Simulation summary

Compound	Symmetry	Case	Functional	Remark	Result	measured
SnPbS2	R-3m	-	SCAN0	-	theoretical lowest direct bandgap 0.900 eV	-
SrInS2Cl	C2/m	-	DD-r2SCANH	-	theoretical lowest direct bandgap 3.771 eV	-
LiAlO2	Pna21	-	DFT-r2SCAN	-	theoretical lowest direct bandgap 6.026 eV	-
Zn2STe	P-4m2	-1.6% uniaxial strain along [001]	DFT-r2SCAN	-	theoretical lowest direct bandgap 1.457 eV	-
AlBN2	Cm	-	DFT (LDA)	-	theoretical lowest direct bandgap 3.434 eV	-
CaS3	Aea2	on the lattice of SrS3	DFT-PBEsol	-	theoretical lowest direct bandgap 0.814 eV	-
AgTeO3	P2_1/m	-	DFT-HSE06	-	theoretical lowest direct bandgap 3.076 eV	-
LaLuCu2O2Se2	P4mm	-	HISS	-	theoretical lowest direct bandgap 2.616 eV	-
Sc2InAlN4	P2/m	-	DFT-HSE06	-	theoretical lowest direct bandgap 2.687 eV	-
SiC2N4	Pn-3m	at 4 GPa	TPSSh	-	theoretical lowest direct bandgap 5.333 eV	-
CdHfN2	R-3m	-	DFT-HSE06	-	theoretical lowest direct bandgap 3.300 eV	-
GeGaSbSe	P3m1	-	HSE06+D3(BJ)	-	theoretical lowest direct bandgap 0.488 eV	-
HfPbO4	P-421m	-	r2SCAN0	-	theoretical lowest direct bandgap 3.463 eV	-
B2PAs	Pmc2_1	-	B3PW91	-	theoretical lowest direct bandgap 2.316 eV	-
open-framework Si (Si24)	-	-	DFT-PBEsol	-	theoretical lowest direct bandgap 0.485 eV	smallest direct gap = 1.51 eV (single crystal, optical absorption)
MgBr2	I-42d	at the lattice parameters of MgCl2	DFT-r2SCAN	doubtful: it relaxed to a cell whose proportions differ from the given one's by over 8%	theoretical lowest direct bandgap 4.886 eV	unstrained MgBr2 (P-3m1): band gap = 8.2 eV
Y2SSe2	Immm	-3% (100) biaxial strain	DD-r2SCANH	-	theoretical lowest direct bandgap 2.706 eV	-
Sc4GeO8	C2/m	-	DFT-HSE06	-	theoretical lowest direct bandgap 5.383 eV	-
ScY2AlN4	I-4	-	M06-HF	-	theoretical lowest direct bandgap 8.486 eV	-
BeZnGe2N4	I-4	-	revPBE0	-	theoretical lowest direct bandgap 4.523 eV	-
ordered AlAs0.2Sb0.8	R3m	+1.5% shear deformation between [0001] and [11-20]	DFT-PBEsol	-	theoretical lowest direct bandgap 0.402 eV	-
W2OF8	C2/m	+1.2% (001) biaxial strain	HISS	-	theoretical lowest direct bandgap 1.733 eV	-
BaSiF6	Fm-3m	+4.5% biaxial strain in the (001) plane	DFT-PBEsol	-	theoretical lowest direct bandgap 6.657 eV	-
BaBi2ZrO6	R-3	at 3 GPa	DFT-HSE06	-	theoretical lowest direct bandgap 3.946 eV	-
Zr4Pt3NiGe4	R3m	-	mTASK	-	theoretical lowest direct bandgap 1.705 eV	-
RbTlInNbTe4	I222	on the lattice of CsTlInNbTe4	DFT-HSE06	-	theoretical lowest direct bandgap 1.814 eV	-
Rb2KTlI4	P2/m	-	DFT-HSE06	-	theoretical lowest direct bandgap 4.318 eV	-
NaBaAgGeSe4	I-4	-	DFT-HSE06	-	theoretical lowest direct bandgap 2.031 eV; harmonic average of the effective mass of holes over crystal directions 0.874 m_e	-
Mg5S3SeTe	Imm2	0.5 GPa	DFT-HSE06	-	theoretical lowest direct bandgap 2.859 eV	-
Ti2Si3C5	P3m1	-	r2SCAN-L	-	theoretical lowest direct bandgap 1.330 eV	-
ordered Mg0.5Cd0.5Te	P-4m2	+2.4% biaxial strain parallel to (001), zero out-of-plane strain	DFT-PBEsol	-	theoretical lowest direct bandgap 1.232 eV	-
CuZnHgBTe4	I-4	-	DFT-HSE06	-	theoretical lowest direct bandgap 1.098 eV; harmonic average of the effective mass of holes over crystal directions 0.221 m_e	-